Calculated properties

| Formula | Space group | Method | Computed VBM–CBM gap [eV] | experiment |
|---|---|---|---|---|
| SSeZn$_2$ | P$\bar{4}$m2 | DD-r²SCANH with spin-orbit coupling | 3.13 | - |
| manganese silicon nitride | Pmc2$_1$ | DFT-HSE06 | 3.50 | MnSiN2 (Pna21): band gap = 3.5 eV (powder, diffuse reflectance) |